First-principles data

Compound	Symmetry	System	Functional	Remark	Result	measured
Ti3Co3GeSi2	P-62m	+2% strain applied along the [1-100] axis	SCAN	-	density of states within about 0.2 eV of the Fermi energy 0.542 states/eV per atom; spin polarisation in the vicinity of the Fermi level 8.81 %; maximum local spin moment 0.553 Bohr magnetons	-
cesium hexabromotellurate (Cs2TeBr6)	Fm-3m	lattice parameters set to Cs2TeI6 values	DFT-LDA	-	calculated band gap Eg 2.30 eV	-
Ba2SrTi3O9	Cmmm	20 GPa	DFT (PBEsol)	-	average volume per atom 11.3 A^3/atom	-
Hg2BeSTe2	Imm2	-	SevenNet-0 (machine-learned potential)	doubtful: it relaxed to a cell whose proportions differ from the given one's by over 8%	lowest zone-centre optic mode frequency (negative when imaginary) 16.56 cm-1	-
VMo2S3Se3	P3m1	-	PBE+D3(BJ)	-	average volume per atom 18.1 A^3/atom	-
trigonal Se	P3221	+3.6% biaxial strain in the (11-20) plane	PBE+D3	-	average volume per atom 26.6 A^3/atom	unstrained Se (P3121): volume = 26.10 Å³/atom (diffraction)
CdAl2HfO6	P-3m1	biaxially strained by +1.5% in the (0001) plane	DFT (PBEsol)	-	ΔE vs. the undeformed cell 3.398 meV per atom; ⟨σ∥⟩ (tension positive) 3.151 GPa	-
Si3TiO8	Cmmm	-	RPBE	doubtful	hole effective mass (harmonic mean over directions) 1.446 m_e	-
molybdenum ditelluride (MoTe2)	-	two-dimensional structure	DFT (PBE)	-	EA 3.79 eV	-
MnZn4	Im-3m	-	DFT (PBE)	not the ground state	magnetic moment 0.00 μ_B/atom	-
InGaAl2P4	P-4m2	-	PW91	doubtful: it includes the strain energy of another functional's geometry	formation enthalpy -0.49 eV per atom	-
Nd2CuO4	I4/mmm	-0.75% uniaxial strain along [001]	MACE-MPA-0 (machine-learned potential)	-	average volume per atom 13.9 A^3/atom	unstrained Nd2CuO4 (I4/mmm): volume = 13.45 Å³/atom (20 K, diffraction)
AgFeF4	Cmmm	-1.5% strain applied along the [100] axis	DFT (PBEsol)	-	magnetic moment 0.00 μ_B/atom	-
rock-salt cesium chloride	Fm-3m	-1% strain applied along the [111] axis	GW (G0W0 from PBE)	-	calculated band gap Eg 7.59 eV	unstrained CsCl (Pm-3m): band gap = 8.4 eV (approximate, exciton absorption not clearly separated, optical absorption)
bismuth antimonate (BiSbO4)	Cmmm	biaxially strained by -0.8% in the (001) plane	DFT-LDA	-	average volume per atom 14.1 A^3/atom	unstrained BiSbO4 (C2/c): volume = 12.86 Å³/atom (293 K, diffraction)
Ti3MoS8	P-6m2	-	PBE+D3(BJ)	-	average volume per atom 18.0 A^3/atom	-